[r2SCAN+rVV10] LaNi4Bi12 (space group Im-3), (100) surface, no spin: work function = 4.14 eV
[DFT-r2SCAN] Rh2NbGa (space group I4/mmm), (213) surface: work function = 4.52 eV
[r2SCAN+rVV10] Rh (space group Fm-3m), (331) surface: work function = 4.76 eV; vs expt.: Rh (Fm-3m): work function 4.7 eV
[DFT-r2SCAN] Fe4AlSi3 (112) (space group P4/mmm), ISPIN = 1: work function = 4.86 eV
[r2SCAN+rVV10] Sc3Sb (010) (space group Cmcm): work function = 2.82 eV
[DFT-r2SCAN] RbPt4Ge4 (110) (space group I4/m): work function = 2.60 eV
[DFT-r2SCAN] Ti4GeN3 (10-12) (space group P63/mmc): work function = 3.31 eV
[DFT-r2SCAN] ZrPdAs (space group Pmmn), (031) surface: work function = 4.27 eV
[DFT-r2SCAN] Hf2TaSi2 (111) (space group P4/mbm): work function = 4.25 eV
[DFT-r2SCAN] LiAg4Sb (010) (space group Cmmm): work function = 3.82 eV
[DFT-r2SCAN] La3Ga4 (space group R-3), (11-20) surface: work function = 3.07 eV
[DFT-r2SCAN] HfVTc (013) (space group Imma): work function = 3.86 eV
[DFT-r2SCAN] Ta2Ni7 (010) (space group C2/m), ISPIN = 1: work function = 4.44 eV
[r2SCAN+rVV10] Nb2VSe4 (20-1) (space group C2/m): work function = 4.69 eV
[DFT-r2SCAN] Ti3GeN2 (10-12) (space group P63/mmc): work function = 3.52 eV
[DFT-r2SCAN] Nd2Ru2O7 (110) (space group Fd-3m): work function = 4.35 eV
[r2SCAN+rVV10] wurtzite-derived orthorhombic ZnSnN2 (110) (space group Pna21): work function = 5.13 eV; vs expt.: ZnSnN2 (Pna21): work function 4.04 eV (film, (001) face, UPS)
[DFT-r2SCAN] Pt3Ge2 (011) (space group Pnma): work function = 4.91 eV
[DFT-r2SCAN] Ta8Au (301) (space group I4/mmm): work function = 4.70 eV
[DFT-r2SCAN] RuBe3 (101) (space group I4/mmm): work function = 4.81 eV
[r2SCAN+rVV10] ThWGe2 (101) (space group Pnma): work function = 3.45 eV
[DFT-r2SCAN] Ca3Bi2O (021) (space group Cmcm): work function = 3.91 eV
[DFT-r2SCAN] CuIrO4 (010) (space group Cmmm): work function = 7.20 eV
[r2SCAN+rVV10] UB4 (space group P4/mbm), (211) surface: work function = 4.20 eV; vs expt.: UB4 (P4/mbm): work function 3.38 eV (298 K)
[DFT-r2SCAN] Ta3Os2 (space group I4/mmm), (105) surface: work function = 4.62 eV
[r2SCAN+rVV10] SrLaPd (010) (space group Cmcm): work function = 2.46 eV
[r2SCAN+rVV10] BaTl8 (111) (space group I4/mmm): work function = 3.44 eV
[DFT-r2SCAN] ScIrIn5 (102) (space group P4/mmm): work function = 4.15 eV
[DFT-r2SCAN] Ta2V3Mn (space group R-3m), (12-32) surface, no spin: work function = 3.91 eV
[DFT-r2SCAN] AgPtO2 (101) (space group P2/m): work function = 5.14 eV
[DFT-r2SCAN] ZrTi3Ge2 (110) (space group I4mm): work function = 4.17 eV
[DFT-PBEsol] Sc5HfN4 (100) (space group C2/m): work function = 2.74 eV